DFT results

W$_6$Nb$_5$Ta in Cm; LDA; volume 16.2 A^3/atom
Ni2GeSi in P21; PBEsol; volume 11.9 A^3/atom
YRbS$_2$ in R-3m; PBEsol; volume 26.5 A^3/atom [experiment: volume 26.95 Å³/atom (302 K, diffraction)]
Sc3InAlN5 in Imm2; PBEsol; volume 10.9 A^3/atom